Computed values

Calculations on tetragonal Al3NaP2Se2 [P-4m2] with r²SCAN+rVV10 yield a calculated density of 2.89 g/cm³, a decomposition energy ΔEd (compound minus competing phases) of 34 meV per atom and a cohesive energy per atom of 4.04 eV/atom.
Calculations on ZrCl2 [P-3m1] with r²SCAN+D4 yield a calculated density of 4.15 g/cm³ and an electronic DOS g(EF) of 0.329 per eV per atom.
Calculations on hexagonal CsO3Ru [P-6m2] with r²SCAN+rVV10 yield a formation energy from the elements of -1.44 eV/atom.
With r2SCAN meta-GGA, we obtain for orthorhombic Ba2Ca5LaRu [Cmcm] a theoretical electronic band gap of 0.00 eV.
Calculations on trigonal As2BaCa2 [P-3m1] with HSE06 with spin-orbit coupling yield a HSE06+SOC band gap of 2.00 eV, a ΔSO (HSE06+SOC) of 0.251 eV, a VBM spin splitting (HSE06) of 0.000 meV, a Rashba parameter at the valence band maximum (HSE06) of 0.00 eV Å, a HSE06 spin splitting at the conduction band minimum of 0.000 meV and a CBM Rashba splitting coefficient calculated with HSE06 of 0.00 eV Å.
With r2SCAN meta-GGA, we obtain for tetragonal BrF2K [P4/mmm] a r2SCAN high-frequency relative permittivity of 2.42.
With r²SCAN+rVV10, we obtain for rhombohedral Bi2F2LaTe2 [R-3m] a calculated density of 7.63 g/cm³ and a cohesive energy per atom of 4.35 eV/atom.
Calculations on monoclinic Ag3NaTe2 [P21] with DFT (PBE) yield a formation energy from the elements of -0.27 eV/atom.
With G0W0 from r²SCAN, we obtain for orthorhombic BO6PSi [P212121] (start: r²SCAN) a minimum direct gap from r²SCAN-based G₀W₀ of 10.54 eV and an offset of the smallest direct gap above the band gap in G0W0 starting from r2SCAN of 0.00 eV.
Calculations on orthorhombic iron oxychloride [Pmmn] (double counting: following, kelvin: 600) with PBEsol+DMFT at 600 K, paramagnetic yield an Eg (DMFT, paramagnetic) of 4.0 eV, a max. long-lived local moment mz (DMFT, PM phase) of 4.7 Bohr magnetons and a largest equal-time local moment ⟨m_z²⟩^(1/2) from dynamical mean-field theory (DMFT) of 4.74 Bohr magnetons. In experiments on FeOCl (Pmmn), the band gap is 1.9 eV.
With r2SCAN meta-GGA, we obtain for LaGdNiAu [Amm2] a calculated density of 9.55 g/cm³, a decomposition energy ΔEd (compound minus competing phases) of 53 meV per atom, a cohesive energy per atom of 4.56 eV/atom and an electronic DOS g(EF) of 0.69 per eV per atom.
With r2SCAN meta-GGA, we obtain for cubic Ag2ORb6S [Fm-3m] a volume per atom of 41.9 Å³/atom.
Calculations on monoclinic ClI2Rh [C2/c] with HSE06 hybrid DFT yield a theoretical electronic band gap of 2.12 eV.
Calculations on Rb2LiScP2 [Ibam] with HSEsol yield a formation energy from the elements of -0.87 eV/atom.
Calculations on cubic lithium bismuthide with r²SCAN+rVV10 yield a calculated density of 5.13 g/cm³ and a cohesive energy per atom of 2.47 eV/atom. Experiment gives Li3Bi (Fm-3m) a density of 4.98 g/cm³ (cubic).
With r²SCANh, we obtain for triclinic Mg3P4Sn2Te [P1] a net spin moment of 0.00 μB per atom.
With r²SCAN+rVV10, we obtain for tetragonal Br5Cs3Zn [I4/mcm] a formation energy from the elements of -1.77 eV/atom.
Calculations on Ba2Au3P2I [R-3m] with DFT (PBE) yield a net spin moment of 0.00 μB per atom.
With HSEsol, we obtain for Cu3AsS4 [Pmn21] a theoretical smallest direct band-gap energy Eg,dir of 1.23 eV, a calculated density of 4.60 g/cm³ and a decomposition energy ΔEd (compound minus competing phases) of -38 meV per atom. Experimentally, it has a smallest direct gap of 1.44 eV (optical and photocurrent spectra) and a density of 4.45 g/cm³ (enargite).
With DFT (PBE), we obtain for cubic AuCs4I3 [Pm-3m] a volume per atom of 58.9 Å³/atom.
Calculations on Sm3ZrSb5 [P63/mcm] with r2SCAN meta-GGA (remark: 4f levels left out) yield a theoretical electronic band gap of 0.00 eV.
Calculations on tetragonal MnO6Sr4 [I4/mmm] with r2SCAN meta-GGA yield a volume per atom of 14.5 Å³/atom.
With DFT (HSE06), we obtain for rock-salt MnO [Fm-3m] (start: HSE06) an energy gap Eg of the HSE06 starting point for one-shot GW of 2.92 eV.
With r²SCAN+rVV10, we obtain for tetragonal Mn2Ni5Pd [I4/mmm] a net spin moment of 1.38 μB per atom.
Calculations on LiBeH3 [C2/c] with r2SCAN meta-GGA yield a r2SCAN high-frequency relative permittivity of 3.30.
With HSE06 hybrid DFT, we obtain for rhombohedral La2O6TiV [R-3] a volume per atom of 12.2 Å³/atom.
Calculations on Ba4N2Se [Cmcm] with HSE06 hybrid DFT yield a theoretical electronic band gap of 0.98 eV.
Calculations on orthorhombic CdLi2Si [Pmma] with r2SCAN meta-GGA yield a formation energy from the elements of -0.18 eV/atom.
Calculations on Ca2BN2(N3) [R-3m] with HSE06 hybrid DFT yield a volume per atom of 15.6 Å³/atom.
With r2SCAN meta-GGA, we obtain for NaCdP [F-43m] a net spin moment of 0.00 μB per atom.
Calculations on rhombohedral Ag3PS3 [R3m] with r²SCAN+D4 yield a calculated density of 5.27 g/cm³.
With DFT (PBE), we obtain for cubic strontium indate [Fd-3m] a theoretical electronic band gap of 1.80 eV. When SrIn2O4 (tunnel structure, Pnma) is measured, the band gap is 3.6 eV.